First-principles data

| crystal | space group | system | theory | result | lab value |
|---|---|---|---|---|---|
| Ca3MgO | Pm-3m | - | r2SCAN meta-GGA | unit-cell edge length a 4.959 Å; mass density 2.186 g/cm3; mean nearest-neighbour distance 2.685 Å | - |
| V3Mo5 | Im-3m | - | r2SCAN meta-GGA | unit-cell edge length a 6.174 Å; mass density 8.925 g/cm3; mean nearest-neighbour distance 2.674 Å | - |
| Cr2GaC MAX phase | P63/mmc | ε_biax = -3% in the (0001) plane | r2SCAN meta-GGA | unit-cell edge length a 2.769 Å; c lattice constant 12.69 Å; mass density 7.321 g/cm3; mean nearest-neighbour distance 2.110 Å; minimum distance from C to its nearest neighbors 1.942 Å; distance from C to its farthest first-shell neighbor 1.942 Å | unstrained Cr2GaC (MAX phase, P63/mmc): a = 2.88, c = 12.61 Å; unstrained Cr2GaC (P63/mmc): density 6.81 g/cm³ (theoretical density from lattice parameters) |
| VNi6Si | P4/mmm | - | r2SCAN meta-GGA | unit-cell edge length a 3.501 Å; c lattice constant 6.957 Å; mass density 8.400 g/cm3; mean nearest-neighbour distance 2.464 Å; minimum distance from Si to its nearest neighbors 2.461 Å; distance from Si to its farthest first-shell neighbor 2.475 Å | - |
| HfPdCu | I4mm | - | r2SCAN meta-GGA | unit-cell edge length a 3.379 Å; c lattice constant 8.359 Å; mass density 12.13 g/cm3; mean nearest-neighbour distance 2.763 Å; minimum distance from Hf to its nearest neighbors 2.767 Å; distance from Hf to its farthest first-shell neighbor 2.784 Å | - |
| Ce2CuRuSi2 | P-4m2 | ε_biax = -0.75% in the (001) plane | DFT (PBEsol) | unit-cell edge length a 4.026 Å; c lattice constant 6.786 Å; mass density 7.563 g/cm3; mean nearest-neighbour distance 2.622 Å; minimum distance from Si to its nearest neighbors 2.431 Å; distance from Si to its farthest first-shell neighbor 2.431 Å | - |
| NiPd4In | Cmmm | at 3 GPa | r2SCAN meta-GGA | unit-cell edge length a 3.983 Å; length of lattice vector b 11.14 Å; c lattice constant 3.979 Å; mass density 11.27 g/cm3; mean nearest-neighbour distance 2.691 Å; minimum distance from Pd to its nearest neighbors 2.690 Å | - |
| CS2 | P42/mnm | under an applied pressure of 2 GPa | HSE06+D3 | unit-cell edge length a 4.951 Å; c lattice constant 5.733 Å; mass density 1.799 g/cm3; mean nearest-neighbour distance 1.538 Å; minimum distance from C to its nearest neighbors 1.538 Å; distance from C to its farthest first-shell neighbor 1.538 Å | CS2 (phase not stated) at ambient pressure: density 1.5539 g/cm³ (157.5 K) |
| MnFe3PtNi3 | Imm2 | ε_biax = +1% in the (001) plane | r2SCAN meta-GGA | unit-cell edge length a 3.746 Å; length of lattice vector b 3.763 Å; c lattice constant 13.97 Å; mass density 10.01 g/cm3; mean nearest-neighbour distance 2.528 Å; minimum distance from Fe to its nearest neighbors 2.501 Å | - |
| Cu2SnTe3 | Cmc21 | - | r2SCAN meta-GGA | unit-cell edge length a 12.94 Å; length of lattice vector b 7.456 Å; c lattice constant 7.146 Å; mass density 6.055 g/cm3; mean nearest-neighbour distance 2.608 Å; minimum distance from Te to its nearest neighbors 2.573 Å | Cu2SnTe3 (cubic, F-43m): density 6.29 g/cm³ (X-ray density, X-ray diffraction) |
| Cd3Sn2Se2Te3 | C2/m | ε_biax = +0.75% in the (001) plane | r2SCAN meta-GGA | unit-cell edge length a 14.29 Å; length of lattice vector b 4.359 Å; c lattice constant 10.51 Å; mass density 6.583 g/cm3; mean nearest-neighbour distance 2.875 Å; minimum distance from Cd to its nearest neighbors 2.831 Å | - |
| W2Si | P-31m | - | r2SCAN meta-GGA | unit-cell edge length a 5.840 Å; c lattice constant 5.393 Å; mass density 12.38 g/cm3; mean nearest-neighbour distance 2.437 Å; minimum distance from W to its nearest neighbors 2.419 Å; distance from W to its farthest first-shell neighbor 2.474 Å | - |
| RuFe2ZnC | P4/mmm | +3.6% uniaxial strain along [001] | DFT (PBEsol) | unit-cell edge length a 3.739 Å; c lattice constant 4.110 Å; mass density 8.385 g/cm3; mean nearest-neighbour distance 2.062 Å; minimum distance from C to its nearest neighbors 1.870 Å; distance from C to its farthest first-shell neighbor 2.055 Å | - |
| AgS2TaO7 | Cmcm | ε_biax = -1.6% in the (100) plane | r²SCAN+D3(BJ) | unit-cell edge length a 11.01 Å; length of lattice vector b 7.573 Å; c lattice constant 7.052 Å; mass density 5.251 g/cm3; mean nearest-neighbour distance 1.684 Å; minimum distance from O to its nearest neighbors 1.489 Å | - |
| PtNi7 | Cmmm | - | DFT (PBEsol) | unit-cell edge length a 5.008 Å; length of lattice vector b 9.996 Å; c lattice constant 3.527 Å; mass density 11.40 g/cm3; mean nearest-neighbour distance 2.450 Å; minimum distance from Ni to its nearest neighbors 2.430 Å | - |
| Ga5Al3N4P4 | R3m | - | r2SCAN meta-GGA | unit-cell edge length a 3.508 Å; c lattice constant 69.58 Å; mass density 4.095 g/cm3; mean nearest-neighbour distance 2.081 Å | - |
| O1-NiO2 | - | uniaxial strain ∥ [0001]: -1.5% | HSE06+D3 | unit-cell edge length a 2.762 Å; mass density 5.043 g/cm3; mean nearest-neighbour distance 1.846 Å; minimum distance from O to its nearest neighbors 1.846 Å; distance from O to its farthest first-shell neighbor 1.846 Å | - |
| Pd3Ni13 | P-6m2 | under an applied pressure of 5 GPa | DFT (PBEsol) | unit-cell edge length a 4.998 Å; c lattice constant 8.147 Å; mass density 10.20 g/cm3; mean nearest-neighbour distance 2.448 Å; minimum distance from Pd to its nearest neighbors 2.500 Å; distance from Pd to its farthest first-shell neighbor 2.546 Å | - |
| Rb2ZrBr5Cl | I4mm | - | HSE06 hybrid DFT | unit-cell edge length a 7.696 Å; c lattice constant 10.72 Å; mass density 3.644 g/cm3; mean nearest-neighbour distance 2.852 Å | - |
| ZnS2C2Se6F6 | R-3 | - | r²SCAN+D3(BJ) | unit-cell edge length a 6.030 Å; c lattice constant 31.66 Å; mass density 3.704 g/cm3; mean nearest-neighbour distance 1.902 Å; minimum distance from S to its nearest neighbors 1.836 Å; distance from S to its farthest first-shell neighbor 1.836 Å | - |
| Li3NbO4 | I-43m | - | HSE06 hybrid DFT | unit-cell edge length a 8.389 Å; mass density 3.999 g/cm3; mean nearest-neighbour distance 1.971 Å | a = 8.412 Å (high-temperature form II, cubic) |
| BaZn2Al | Cmcm | - | DFT (PBEsol) | unit-cell edge length a 4.254 Å; length of lattice vector b 12.44 Å; c lattice constant 7.151 Å; mass density 5.180 g/cm3; mean nearest-neighbour distance 2.774 Å | - |
| C4N5S3 | P-1 | at 2 GPa | r²SCAN+D3(BJ) | unit-cell edge length a 4.016 Å; length of lattice vector b 8.182 Å; c lattice constant 9.624 Å; mass density 2.399 g/cm3; mean nearest-neighbour distance 1.426 Å; minimum distance from S to its nearest neighbors 1.616 Å | C4N5S3 (P-1): a = 4.446, b = 8.407, c = 9.671 Å (single crystal, 293 K, single-crystal X-ray diffraction, on the paper's own axes) |
| La3NbO7 | Pnma | ε_biax = +2.4% in the (100) plane | r2SCAN meta-GGA | unit-cell edge length a 7.632 Å; length of lattice vector b 11.44 Å; c lattice constant 7.869 Å; mass density 6.010 g/cm3; mean nearest-neighbour distance 2.180 Å; minimum distance from O to its nearest neighbors 1.929 Å | La3NbO7 (Pnma): a = 7.747, b = 11.149, c = 7.611 Å (diffraction, on the paper's own axes) |